Computed values

With HSEsol, we obtain for Al54Ir17Ta [R3m] a density of states N(E) averaged over approximately EF ± 0.4 eV of 0.137 states/eV per atom.
With HISS, we obtain for the neutral point defect v_Au in SnAg4Au4 [I4/mmm] (27-site supercell) a density of states N(E) averaged over approximately EF ± 0.4 eV of 0.225 states/eV per atom.
Calculations on the neutral point defect v_Ir (site 2 of 2) in Ir6WTa [P4/mmm] (32-site supercell) with r²SCAN+SOC yield a density of states N(E) averaged over approximately EF ± 0.4 eV of 0.434 states/eV per atom.
With DFT (LDA), we obtain for an InCuAgY(110) slab [F-43m] (9.5 Å thick film) a work function of 4.01 eV.
Calculations on the (11-20) surface of RbLiRhF6 [P312] (10.5 Å film) with DFT (r2SCAN) yield an E_surf of 0.78 J m⁻².
With hybrid DFT (HSE06), we obtain for scheelite-type ZnSrF4 a calculated energy gap of 7.44 eV.
Calculations on the point defect Au_Cu in rhombohedral CuScO2 (25% Au substitution) with hybrid DFT (HSE06) yield a calculated width of the largest electronic gap close to EF of 3.359 eV and a calculated electronic gap between occupied and empty levels of 3.359 eV. In experiments on undoped CuScO2 (3-layer polytype, R-3m), the optical gap is 3.88 eV (powder, UV-vis absorption spectra).
Calculations on the (010) surface of Rb2H2Te [C2/c] (11.8 Å film) with hybrid DFT (HSE06) yield an electron affinity (EA) of 1.04 eV.
With vdW-DF2, we obtain for Pt12Sn3Pb [Im-3m] an E_f of -0.20 eV per atom.
Calculations on ordered Zn0.5Cd0.5S0.25Te0.75 [Cmm2] with PBE0 yield a calculated energy gap of 2.12 eV.
Calculations on Fr2AsOF5 [I4mm] with DFT-PBEsol yield a me* of 0.70 m₀.
With DFT-PBEsol, we obtain for AlTi6As2 [P-62m] a density of states N(E) averaged over approximately EF ± 0.4 eV of 0.623 states/eV per atom, an arithmetic mean of the Voigt and Reuss shear moduli of 71.27 GPa, a Hill Young's modulus EH of 182.4 GPa, a single-crystal elastic constant C11 of 242.1 GPa, a single-crystal elastic constant C12 of 99.48 GPa and a single-crystal elastic constant C13 of 98.34 GPa.